Simulation summary

Experimentally, unstrained SiC (3C, F-43m) has a band gap of 2.3 eV (indirect). 3C-silicon carbide (-3% biaxial strain in (001), no Poisson relaxation) was studied in GW (G0W0@PBE), where its calculated electronic band gap equals 2.0 eV. Within SevenNet-l3i5 (machine-learned potential), Ni2Pd (Immm, #71) (+2% biaxial strain in (010), no Poisson relaxation) is found to have an E_strained − E_unstrained of 10.70 meV/atom and an average in-plane stress (tensile positive) of 6.489 GPa. GaB3N3Sb (Pmm2) was studied in PET-MAD-S 1.6 (machine-learned potential) (remark: doubtful: it includes the strain energy of another functional's geometry), where its formation energy equals 0.2 eV atom⁻¹. LiMg14MnO16 (P4/mmm) was studied in GGA-PBEsol, where its atomic volume equals 9 Å³/atom. In experiments on BaSi2 (P-3m1), the volume is 25.20 Å³/atom (diffraction). SrSi2-type barium disilicide was studied in WC, where its atomic volume equals 25 Å³/atom. Ca3CSe (Pm-3m, #221) was studied in LDA (remark: doubtful), where its longitudinal sound velocity vl (polycrystalline) equals 5.963 km/s, its aggregate shear-wave velocity VS equals 3.733 km/s and its θD^el equals 434.1 K. AlCuRu (F-43m, #216) was studied in rSCAN, where its formation energy equals 0.2 eV atom⁻¹. ordered Zr0.5Ti0.5S2 (P-3m1, #164) (+3% biaxial strain in (0001), no Poisson relaxation) was studied in SevenNet-0+D3(BJ) (machine-learned potential) (remark: without LO-TO splitting), where its top zone-centre optical mode equals 326 cm⁻¹. PF5 (I4/m) was studied in PET-OMat-S+D3(BJ) (machine-learned potential), where its G_VRH equals 13.58 GPa, its Hill Young's modulus EH equals 33.59 GPa, its single-crystal elastic constant C11 equals 15.49 GPa, its single-crystal elastic constant C12 equals 12.45 GPa, its single-crystal elastic constant C13 equals 4.48 GPa and its single-crystal elastic constant C33 equals 188.0 GPa. In experiments on unstrained WS2 (P63/mmc), the volume is 17.68 Å³/atom (diffraction). tungsten disulfide (WS2) (P6_3/mmc, #194) (-0.75% uniaxial deformation along [1-100]) was studied in PBE+D3(BJ), where its atomic volume equals 17 Å³/atom. As measured, unstrained ZnGeN2 (Pna21) has a highest zone-centre phonon of 785.9 cm⁻¹ (single crystal, polarized micro-Raman). zinc germanium nitride (ZnGeN2) (R3m, #160) (uniaxial strain ∥ [0001]: +2%, transverse dimensions constant) was studied in PET-OMAD-S+D3(BJ) (machine-learned potential) (remark: without LO-TO splitting), where its top zone-centre optical mode equals 759 cm⁻¹. When unstrained Fe0.5Ni0.5 (alloy, Fm-3m) is measured, the ordered moment is 2.54 μB (single crystal, for Fe, 300 K, disordered, neutron scattering). Within GGA-PBE, L10 FeNi (P4/mmm, #123) (-1.5% uniaxial deformation along [001]) is found to have a N(E) within ~0.2 eV of EF of 0.643 states/eV per atom, a Fermi velocity averaged over the Fermi surface of 4.587 10⁵ m/s, a degree of spin polarisation around EF of -48.39 %, a maximum atom-resolved spin moment of 2.650 μ_B, an E_strained − E_unstrained of 1.622 meV/atom and a longitudinal stress in uniaxial tension (+) or compression (−) of -3.022 GPa. Within GFN1-xTB (tight binding), Sn2Ge5C (P3m1, #156) is found to have an atomic volume of 23 Å³/atom. Within LDA, VBiS4 (P2/m, #10) (+1.5% uniaxial deformation along [010]) is found to have a net magnetization of 0.0 Bohr magnetons per atom. Within GGA-PBE, HfGeSi4N8 (I-4, #82) (+0.5% uniaxial deformation along [001]) is found to have a CBM effective mass of 0.55 m_e. Within GGA-PBE, Ag5In3O4 (Pm, #6) is found to have a theoretical density of 7.040 g/cm3, a ⟨dNN⟩ of 2.144 Å, a cell parameter a of 4.019 Å, a b-axis lattice constant of 6.634 Å, a lattice parameter c of 8.385 Å and a conventional-cell β of 90.18 degrees. A sheet of TiHfPTe2 was studied in GGA-PBE, where its N(E) within ~0.2 eV of EF equals 0.439 states/eV per atom. Within RPBE, B2 HgLi (in the unit cell of LiIn) is found to have a calculated electronic band gap of 0.0 eV. Within PET-OMAD-S (machine-learned potential), Cu3LiO2 (R-3m, #166) (under 2.5 GPa pressure) is found to have an atomic volume of 12 Å³/atom. Within PET-OMat-S (machine-learned potential), a sheet of SrBi2Te4 is found to have a formation energy of -0.6 eV atom⁻¹. Within MACE-MPA-0+D3(BJ) (machine-learned potential), ordered SrHf0.5Ti0.5O3 (P4/m, #83) is found to have an atomic volume of 13 Å³/atom. Ca3Cu2FeO6 (P4/mmm) (+1.5% biaxial strain in the (001) plane, other dimensions held) was studied in GGA-PBEsol, where its calculated electronic band gap equals 0.0 eV. ScLa5O9 (Cm, #8) was studied in r²SCAN, where its average distance from the Sc site to its 7 nearest neighbors equals 2.526 Å. Within GGA-PBE, wurtzite Si0.5Ge0.5 (-1.5% uniaxial deformation along [11-20]) is found to have an atomic volume of 22 Å³/atom. Within PET-MAD-S 1.6 (machine-learned potential), AgMo4 (Fmmm, #69) is found to have a G_VRH of 42.76 GPa and a Hill Young's modulus EH of 118.6 GPa. VHf11O24 (Pmm2, #25) was studied in r²SCAN, where its calculated electronic band gap equals 0.9 eV. Within GGA-PBE, TiWO5 (Pmma) is found to have an atomic volume of 12 Å³/atom. In2CaSi2 (P4mm, #99) was studied in WC (remark: doubtful), where its N(E) within ~0.2 eV of EF equals 0.174 states/eV per atom. Within PBE+D3(BJ), Sb2Cl3Br3 (Pm) (remark: doubtful) is found to have a CBM effective mass of 6.26 m_e. Within GGA-PBE, In2Fe3 (R-3m, #166) is found to have a net magnetization of 1.2 Bohr magnetons per atom. CdZnS2 (R3m) was studied in r²SCAN, where its calculated electronic band gap equals 1.8 eV. Within GGA-PBE, ordered InAl0.5Ga0.5Se3 (R3, #146) is found to have an atomic volume of 24 Å³/atom.